First-principles data

According to r²SCAN, RuCuAl4 in P4/mmm (+1.5% biaxial strain in the (001) plane) has a volume per atom of 16.5 A^3/atom. According to r²SCAN, intermetallic Cr2W5 in C2/m, monoclinic ((010) biaxial strain, ε = -2.4%) has a volume per atom of 14.3 A^3/atom. According to PET-OMat-S (machine-learned potential), YS2 (yttrium sulfide) in P21/c, monoclinic has a volume per atom of 20.2 A^3/atom. According to PET-OMat-S (machine-learned potential), orthorhombic BaTiO3 has a volume per atom of 13.6 A^3/atom. Measurements on it find a volume of 12.85 Å³/atom (diffraction). According to PBEsol, YScN2 (yttrium scandium nitride) in C2/m, monoclinic (ε_[010] = -4.5%, uniaxial) has a volume per atom of 12.4 A^3/atom. At the PET-OMat-S (machine-learned potential) level, In2B2NAs3 in Amm2 shows a volume per atom of 18.4 A^3/atom. At the optB86b-vdW level, YB12 (yttrium boride) in Fm-3m, cubic shows a volume per atom of 8.1 A^3/atom. In experiments on it, the volume is 8.11 Å³/atom (diffraction). According to MACE-MPA-0+D3(BJ) (machine-learned potential), ordered Mg0.2Zn0.8O in Immm, orthorhombic ((001) biaxial strain, ε = +1%) has a volume per atom of 10.0 A^3/atom.